Calculated properties

Q: What does PET-MAD-S 1.6 (machine-learned potential) give for CsCl-type TiZn (-1.6% biaxial strain in the (001) plane)?
A: The average volume per atom is 15.3 Å³ per atom.

Task: estimate the CHGNet 0.3.0 (machine-learned potential) result for RuCo3Si4 (R3, rhombohedral) (-1.5% biaxial strain in the (0001) plane).
Answer: average volume per atom 11.3 Å³ per atom

Task: estimate the SevenNet-0 (machine-learned potential) result for Sn4SSeTe2 (C2/m, monoclinic).
Answer: average volume per atom 29.4 Å³ per atom

Task: estimate the PBE result for AgLiTa2O6 (Cmmm, orthorhombic) (at 6 GPa).
Answer: average volume per atom 11.7 Å³ per atom

Q: What does PET-OMat-S (machine-learned potential) give for Cd2MgS2Se (P3m1)?
A: The average volume per atom is 26.3 Å³ per atom.

Q: What does r2SCAN give for Ge2Si3 (Imm2, orthorhombic) (+0.5% uniaxial strain along [001])?
A: The average volume per atom is 21.1 Å³ per atom.

Task: estimate the MACE-MPA-0 (machine-learned potential) result for Ga2BAs3 (P3m1, trigonal) (+1% biaxial strain in the (0001) plane).
Answer: average volume per atom 20.8 Å³ per atom

When unstrained Ni3Fe (Pm-3m) is measured, the volume is 11.14 Å³/atom (diffraction).
Q: What does SevenNet-0 (machine-learned potential) give for Ni3Fe (R-3m, rhombohedral) (+1% biaxial strain in the (0001) plane)?
A: The average volume per atom is 11.1 Å³ per atom.

As measured, unstrained ZrO2 (Pca21) has a volume of 11.28 Å³/atom (diffraction).
Q: What does PBE give for ZrO2 (Pca21, orthorhombic) (+1.5% uniaxial strain along [001])?
A: The average volume per atom is 11.7 Å³ per atom.

Task: estimate the PBEsol result for CuAsF4 (Cmmm) (at 3 GPa).
Answer: average volume per atom 12.8 Å³ per atom

When ZrF4 (P42/m) at ambient pressure is measured, the volume is 12.04 Å³/atom (293 K, diffraction).
Q: What does MACE-MPA-0+D3(BJ) (machine-learned potential) give for ZrF4 (Ccce, orthorhombic) (at 6 GPa)?
A: The average volume per atom is 11.7 Å³ per atom.

Task: estimate the LDA result for TiSnS4 (P-3m1, trigonal) (+2.4% biaxial strain in the (0001) plane).
Answer: average volume per atom 20.2 Å³ per atom

Task: estimate the MACE-MPA-0 (machine-learned potential) result for Al3PAsSb (P3m1, trigonal).
Answer: average volume per atom 24.2 Å³ per atom

Task: estimate the PET-MAD-S 1.6 (machine-learned potential) result for Co3NiSi4 (R3, rhombohedral).
Answer: average volume per atom 10.6 Å³ per atom

Task: estimate the CHGNet 0.3.0 (machine-learned potential) result for Y2RuMnO6 (Fm-3m, cubic).
Answer: average volume per atom 11.9 Å³ per atom

Experimentally, RuS2 (Pa-3) at ambient pressure has a volume of 14.72 Å³/atom (diffraction).
Task: estimate the PET-OMAD-S+D3(BJ) (machine-learned potential) result for pyrite-type RuS2 (at 9 GPa).
Answer: average volume per atom 13.5 Å³ per atom

Q: What does PBEsol give for Ag5Cl3Br2 (Immm)?
A: The average volume per atom is 21.3 Å³ per atom.

In experiments on PdSe2 (Pbca), the volume is 21.20 Å³/atom (diffraction).
Task: estimate the PET-OMat-S (machine-learned potential) result for PdSe2 (Pa-3, cubic).
Answer: average volume per atom 20.6 Å³ per atom

As measured, MnSiO3 (P-1) has a volume of 11.60 Å³/atom (diffraction).
Task: estimate the rigid-ion Morse (force field) result for MnSiO3 (R-3, rhombohedral).
Answer: average volume per atom 9.8 Å³ per atom

Task: estimate the PBE result for Cd2SeTe (P3m1, trigonal).
Answer: average volume per atom 33.1 Å³ per atom

Task: estimate the vdW-DF-C09 result for V2CN (P4/mmm, tetragonal).
Answer: average volume per atom 8.7 Å³ per atom

Q: What does MACE-MPA-0 (machine-learned potential) give for HfTi3O8 (P-4m2, tetragonal)?
A: The average volume per atom is 10.6 Å³ per atom.

Q: What does PET-MAD-S 1.6 (machine-learned potential) give for ZrTiO4 (I-4m2, tetragonal)?
A: The average volume per atom is 12.9 Å³ per atom.

Q: What does PET-OMat-S (machine-learned potential) give for Ni4GeSi3 (R3, rhombohedral)?
A: The average volume per atom is 11.9 Å³ per atom.